Computed values

According to GGA-PBEsol, Ge on the Sb site (site 2 of 3) in InGa₃AsSb₃ (space group Pm) (1 in 12) has a DOS within ~0.4 eV of EF of 0.129 states/eV per atom.

According to HSE12s, P substituting for Te (site 2 of 3) in a sheet of Hf2TaS3Te3 (1 in 9) has a DOS within ~0.4 eV of EF of 0.260 states/eV per atom.

At the GGA-PBEsol level, Ca₂Pt₂In(1 0 0) surface (space group C2/c) (19.3 Å film) shows a DOS within ~0.2 eV of EF of 0.435 states/eV per atom.

According to r²SCAN, ScRhCoIn (space group F-43m) has a length of lattice vector a of 6.288 Å, a density ρ of 8.590 g/cc, a mean NN distance of 2.723 Å and a minimum interatomic distance of 2.723 Å.

At the r2SCAN+D4 level, a neutral vacant As site (4-fold site) in AlB₃P₂As₂ (space group P3m1) (32-atom cell) shows a DOS within ~0.4 eV of EF of 0.158 states/eV per atom.

At the r²SCAN level, TiIn₃(1 0 0) surface (space group I4/mmm) (8.3 Å film) shows a mean NN distance of 2.980 Å, a z_max − z_min of the slab's atomic positions of 6.681 Å and a minimum interatomic distance of 2.893 Å.

According to HSE, W₄C₃(112̄0) surface (space group R3̄m) (6.0 Å film) has an electron work function of 4.52 eV.

According to PET-MAD-S 1.6 (machine-learned potential), a neutral As-on-Ga antisite (site 1 of 2) in InGaAs₂ (space group I4̄2m) (32-atom cell, from the pure elements) has an E_form of 1.95 eV.

According to HSE, a neutral Mg vacancy (site 1 of 3) in Mg9LaY2 (space group C2/m) (36-atom cell) has a DOS within ~0.4 eV of EF of 0.727 states/eV per atom.

According to r²SCAN, Sb substituting for Ge (site 3 of 3) in SnGe5Te6 (space group Pm) (1 in 10) has a length of lattice vector a of 4.456 Å, a length of lattice vector b of 12.75 Å, a unit cell dimension c of 6.222 Å, an avg. dopant–NN distance (6 neighbors) of 3.171 Å and a volumetric strain based on volume per atom of 0.940 %.

Experimentally, MnCN2 (R-3m) has a = 3.358, c = 14.347 Å (293 K, X-ray diffraction). At the r²SCAN level, MnCN2 (space group R-3m) shows a length of lattice vector a of 3.325 Å and a unit cell dimension c of 14.28 Å.

According to MVS, the (100) surface of LiInS2 (space group Pna21) (3.4 Å film) has a VBM depth below vacuum of 6.52 eV.

According to MACE-MPA-0 (machine-learned potential), La₃ZnIn₂ (space group P3̄m1) has a compression modulus of 47 GPa.

At the SCAN+rVV10 level, a neutral vacant Se site (site 2 of 4) in Sn₂PtS₂Se₄ (space group P3m1) (36-atom cell, from the pure elements) (remark: doubtful: it includes the strain energy of another functional's geometry) shows an E_form of 1.40 eV.

At the GGA-PBEsol level, Ag substituting for Mg in hcp Mg (space group P63/mmc) (1 in 36) (remark: doubtful) shows an energy of substitution of -0.25 eV.

According to PBEsol+DMFT, Sb on the As site in Sr₂Mn₃As₂O₂ (space group C2/m) (1 in 8) has a highest long-lived on-site d-electron moment in the paramagnetic (PM) phase of 4.637 μ_B and a largest instantaneous d-electron local moment of 4.674 μ_B.